DFT results

When Hf3Ru2Pt (#123) (constrained to the Hf3Ru2Ni lattice) is calculated with PET-OMat-S (machine-learned potential), the lowest ω_opt(Γ) (< 0 if imaginary) is 64.81 cm⁻¹.
We ran LDA on Cs2Mg2PAs (#99) (remark: doubtful) and found that its harmonic mean of the directional hole effective masses is 0.747 mₑ.
When Hf2O (#136) is calculated with OFR2 (remark: doubtful: it includes the strain energy of another functional's geometry), the formation energy per atom is -1.8 eV atom⁻¹.
We ran SevenNet-l3i5+D3(BJ) (machine-learned potential) on LaLuCu2O4 (P-3m1) and found that its modulus of rigidity (Hill average) is 23.30 GPa, its polycrystalline Young's modulus (Hill) is 65.21 GPa, its elastic tensor component C11 is 139.4 GPa, its elastic tensor component C12 is 62.21 GPa, its elastic tensor component C13 is 91.45 GPa and its elastic tensor component C33 is 273.2 GPa.
When PtGeSi (#189) is calculated with r²SCAN (remark: doubtful: it relaxed to a cell whose proportions differ from the given one's by over 8%), the mean atomic volume is 17 Å3/atom.
We ran r²SCAN on La2PdSi3 (#25) (+3% isotropic strain within the (001) plane) (remark: without LO-TO splitting) and found that its maximum zone-center phonon frequency (no LO-TO splitting) is 394 cm⁻¹.
When tungsten diphosphide (#36) (+2% biaxial (100) strain at constant perpendicular cell length) is calculated with HSEsol+SOC, the electronic DOS in a window of about ±0.2 eV centered on the Fermi energy is 0.132 states/eV per atom, the strain energy Es is 19.06 meV per atom and the mean in-plane stress σ∥ (positive = tensile) is 10.19 GPa.
We ran MACE-MPA-0 (machine-learned potential) on Ca3GaO (#221) (-1.6% isotropic strain within the (001) plane) and found that its mean atomic volume is 22 Å3/atom.
When NbRuMo4 (P3m1) is calculated with PET-MAD-S 1.6 (machine-learned potential), the modulus of rigidity (Hill average) is 78.99 GPa, the polycrystalline Young's modulus (Hill) is 206.1 GPa, the elastic tensor component C11 is 277.2 GPa, the elastic tensor component C12 is 123.0 GPa, the elastic tensor component C13 is 130.8 GPa and the elastic tensor component C33 is 256.9 GPa.
We ran r2SCAN+rVV10 on CoNiSn4 (#166) and found that its electronic DOS in a window of about ±0.2 eV centered on the Fermi energy is 0.324 states/eV per atom.
When BaSbH (#160) is calculated with PBEsol on HSE06 bands + spin-orbit coupling, the isotropically averaged electron mobility μe at room temperature is 57.79 cm²/Vs, the mobility of electrons within the basal plane at room temperature is 52.46 cm²/Vs, the mobility of electrons parallel to the c axis at room temperature is 68.45 cm²/Vs, the Tr(μh)/3 at room temperature is 179.6 cm²/Vs, the μh (⊥ c, 300 K) is 197.7 cm²/Vs and the μh along c at room temperature is 143.3 cm²/Vs.
We ran r²SCAN on ZrNb2Mn (#71) and found that its lowest ω_opt(Γ) (< 0 if imaginary) is 127.0 cm⁻¹.
When SnPbYI7 (Cm) is calculated with PBEsol, the theoretical minimum direct energy gap is 1.980 eV.
When Y3CuAl3Sn2 (#189) is calculated with HSE12s, the theoretical band gap Eg is 0.0 eV.
We ran r²SCAN on scheelite-type BaMoO4 (I41/a) (-0.75% biaxial strain in the (001) plane) and found that its strain energy Es is 0.645 meV per atom and its mean in-plane stress σ∥ (positive = tensile) is -0.827 GPa.
When PdAg5 (#65) is calculated with r2SCAN+D3(BJ)-ATM, the electronic DOS in a window of about ±0.2 eV centered on the Fermi energy is 0.240 states/eV per atom.
We ran PBEsol on InAl2P3 (#119) (remark: without LO-TO splitting) and found that its maximum zone-center phonon frequency (no LO-TO splitting) is 429 cm⁻¹.
We ran MACE-MPA-0 (machine-learned potential) on ZrNi2In (#194) and found that its elastic tensor component C44 is 53.38 GPa, its Poisson's ratio (Hill) is 0.311, its longitudinal sound velocity vl (polycrystalline) is 5.093 km/s, its aggregate shear-wave velocity VS is 2.665 km/s and its elastic-constant Debye temperature TD is 350.1 K.
When Mg6PtGa2 (P-62m) is calculated with r²SCAN (remark: doubtful: the k-mesh, or the interpolation on it, may be too coarse), the unit cell dimension a is 7.778 angstrom and the unit-cell edge length c is 3.272 angstrom.
When KBaBO3 (#12) is calculated with SevenNet-0 (machine-learned potential), the mean atomic volume is 16 Å3/atom.
When Ag3Cu (I4/mmm) is calculated with HSE06, the mean atomic volume is 16 Å3/atom.
When hexagonal Ni3Sn is calculated with PBEsol, the mean atomic volume is 12 Å3/atom. As measured, it has a volume of 12.89 Å³/atom (diffraction).
We ran RS-DDH on lanthanum ditelluride (#12) (+1.5% axial strain along [100] at fixed cross-section) and found that its theoretical minimum direct energy gap is 1.389 eV.
When Zr2S (#194) (-0.75% axial strain in the [0001] direction) is calculated with PBEsol (remark: without LO-TO splitting), the maximum zone-center phonon frequency (no LO-TO splitting) is 334 cm⁻¹.
When In4GaAs5 (#44) is calculated with r2SCAN+rVV10 (remark: doubtful: it includes the strain energy of another functional's geometry), the formation energy per atom is -0.4 eV atom⁻¹.
We ran PBEsol on YAuAgAl (#216) and found that its mean atomic volume is 19 Å3/atom.
When cesium iodide (#225) is calculated with PET-OMAD-S (machine-learned potential), the incompressibility is 9 GPa. In the lab, CsI (phase not stated) shows a bulk modulus of 12.4 GPa (295 K, cubic, from single-crystal elastic constants).
We ran LDA on Ca2SCl2 (#164) and found that its formation energy per atom is -2.5 eV atom⁻¹.
When TiNbCo6 (#123) is calculated with SevenNet-0 (machine-learned potential), the formation energy per atom is -0.2 eV atom⁻¹.
When Ag2HgGeSe3Te (#8) is calculated with optPBE-vdW, the formation energy per atom is -0.1 eV atom⁻¹.
When HfTiZr2N (Pmmm) is calculated with HSE12, the theoretical band gap Eg is 0.0 eV.
We ran PBEsol on Ru4Al3In9 (#1) (+1.2% isotropic strain within the (001) plane) and found that its lowest ω_opt(Γ) (< 0 if imaginary) is 46.17 cm⁻¹.